Computed values

| Compound | Space group | Case | experimental value | Functional | Remark | net spin moment [μ_B/atom] |
|---|---|---|---|---|---|---|
| MnO₂ | No. 102 | (001)-plane biaxial strain: -1% | - | PBE | - | 0.00 |
| MnNa₂NiO₄ | No. 119 | (100)-plane biaxial strain: -0.8% | - | PBE | - | 0.40 |
| B2 MnZn | Pm-3m | - | - | PBEsol | not the ground state | 1.40 |
| perovskite-type BGdRh₃ | - | -3.6% uniaxial strain parallel to [001] | unstrained BGdRh3 (cubic perovskite, Pm-3m): saturation moment per atom = 1.374 μB (ceramic, 2 K, isothermal magnetisation) | r2SCAN | - | 1.28 |
| LiO₁₂Te₃V | No. 3 | - | - | r2SCAN | - | 0.00 |
| AgBiEu | No. 194 | (0001)-plane biaxial strain: +1% | - | PBE | - | 2.34 |
| AsCrCuI | No. 160 | (0001)-plane biaxial strain: +2% | - | PBE | - | 0.75 |
| CuIrNi | No. 156 | - | - | r2SCAN | - | 0.30 |